Calculated properties

Sc<sub>5</sub>AlN<sub>6</sub> (C2/m, monoclinic) by r2SCAN meta-GGA → calculated direct gap E<sub>g</sub>,dir 0.810 eV
rock salt sodium chloride by GW (G0W0 from PBE) → calculated direct gap E<sub>g</sub>,dir 8.143 eV; vs experimental value: band gap 9.0 eV (approximate, optical absorption)
defect chalcopyrite zinc gallium selenide, -1% equibiaxial strain in (001) by HSE06@PBE → calculated direct gap E<sub>g</sub>,dir 2.414 eV; vs experimental value: unstrained ZnGa2Se4 (I-4): band gap 2.47 eV (powder, 295 K, diffuse reflectance)
ordered Cd<sub>0.5</sub>Zn<sub>0.5</sub>Te (R3m, rhombohedral), pressure: 2 GPa by revPBE → calculated direct gap E<sub>g</sub>,dir 0.860 eV
MoSTe, sheet by HSE06@PBE → calculated direct gap E<sub>g</sub>,dir 1.859 eV
wurtzite CdS (P63mc) by WC → calculated direct gap E<sub>g</sub>,dir 1.053 eV; vs experimental value: band gap 2.42 eV
ordered Sn<sub>0.125</sub>Si<sub>0.875</sub> (Cm, monoclinic), uniaxially strained by +3% along [100] by GFN1-xTB (tight binding) (remark: doubtful: the gap is so narrow that the bands may be crossed or inverted) → calculated direct gap E<sub>g</sub>,dir 0.230 eV
orthorhombic lanthanum lutetium oxide, uniaxially strained by +3% along [001] by PBE0@PBE → calculated direct gap E<sub>g</sub>,dir 8.071 eV; vs experimental value: LaLuO3 (Pnma): optical gap 5.6 eV (at an unstated temperature, on a single crystal)